Compound  Space group  Case  measured  Functional  Result
TaNbN2  P63/mmc  -  -  DFT-r2SCAN  incompressibility 346 GPa
MnAuSn  F-43m, cubic  -  -  DFT-r2SCAN  calculated density 9.64 g/cm³; E_compound − E_competing phases -28 meV per atom; atomisation energy per atom 3.56 eV atom⁻¹; electronic density of states at the Fermi level N(E_F) 0.28 per eV per atom
ordered Hf₀.₅Ti₀.₅O  Imm2, orthorhombic  gap: own, wavelength: 365, period: 100, width: 30, height: 150  -  Meep, on r2SCAN+U  wire grid polarizer contrast ratio at 365 nm 27.9 dB; wire-grid transmittance T at λ = 365 nm 65 %
InSnTaO₆  P312, trigonal  -  -  DD-r2SCANH with spin-orbit coupling  excess of the smallest direct bandgap over the fundamental bandgap at the DD-r2SCANH level 0.03 eV
Mn₂Ti₃GeO₁₂  Cmmm, orthorhombic  -  -  r2SCAN+U  incompressibility 240 GPa
Cs₂NaPt₃IrTe₆  R-3m, rhombohedral  -  -  r2SCAN+rVV10  incompressibility 36 GPa
CaPdSi₃ (100) surface  I4mm, tetragonal  -  -  DFT-r2SCAN  vacuum work function 3.98 eV
GaS  C2/m  -  GaS (P63/mmc): volume 21.57 Å³/atom (diffraction)  HSE06+D3  average volume per atom 21.2 Å³ per atom
SrMn(CO₃)₂  R-3, rhombohedral  -  -  r2SCAN+U  magnetization M 0.00 μB per atom
Ag2ZnI4  I-4  (103) surface  -  DFT-r2SCAN  surface energy γ 0.16 J/m²
Ca2Ti3O8  C2/m  -  -  DFT-r2SCAN  calculated bandgap 3.24 eV
HfMoTc₂  Fm-3m, cubic  -  -  DFT-r2SCAN  magnetization M 0.00 μB per atom
Fe₂TiO₅ (ferric titanate)  Pbcn, orthorhombic  -  Fe2TiO5 (pseudobrookite, Cmcm): band gap 2.3 eV  r2SCAN+U  calculated bandgap 2.31 eV
ScNb₂C₂N  I4/mmm, tetragonal  -  -  DFT-r2SCAN  average volume per atom 11.3 Å³ per atom
orthorhombic La₂TiO₅  -  -  -  HSE06+D3  magnetization M 0.00 μB per atom
ordered MgCd₂GeTe₁.₅Se₂.₅  P3m1, trigonal  -  -  DFT-r2SCAN  calculated density 5.15 g/cm³; E_compound − E_competing phases 34 meV per atom; atomisation energy per atom 2.89 eV atom⁻¹
Cu₃In₂GaO₆  C2/m, monoclinic  temperature: 300, grain: 50  -  Boltzmann equation in the hybrid HSE06  direction-averaged lattice thermal conductivity κ_lat at room temperature from the HSE06 phonon BTE 22.38 W/m·K; smallest principal value of the HSE06 BTE lattice thermal conductivity tensor at room temperature 15.84 W/m·K; κ_L anisotropy (max/min) at room temperature from the HSE06 phonon BTE 2.24; mean relative phonon linewidth at room temperature (BTE, HSE06) 1.33 %; ratio of coherences' conductivity κ_C to total lattice thermal conductivity at room temperature (Boltzmann equation, HSE06) 1.45 %; κ_l,avg (HSE06, T = 300 K, grain size 50 nm) 6.8 W/m·K
Cu₁₃Al₂SnS₁₆  I-42m, tetragonal  -  -  DFT-r2SCAN  incompressibility 87 GPa
Cs2BaSb  F-43m  -  -  DFT-r2SCAN  incompressibility 15 GPa
CdIn2Cl6  P312  -  -  r2SCAN+rVV10  magnetization M 0.00 μB per atom
Be₃SiAs₂Te₂  P-4m2, tetragonal  -  -  DFT-r2SCAN  calculated bandgap 1.07 eV
Ba12PdAu6  R-3  -  -  DFT-r2SCAN  phonon-limited resistivity at room temperature along the most conductive direction (r2SCAN) 150.59 micro-ohm cm
AgAuSiSe₃  Cc, monoclinic  -  -  r2SCAN+rVV10  calculated bandgap 1.80 eV
Tl₂GeS₄  P-1, triclinic  -  -  r2SCAN+rVV10  incompressibility 23 GPa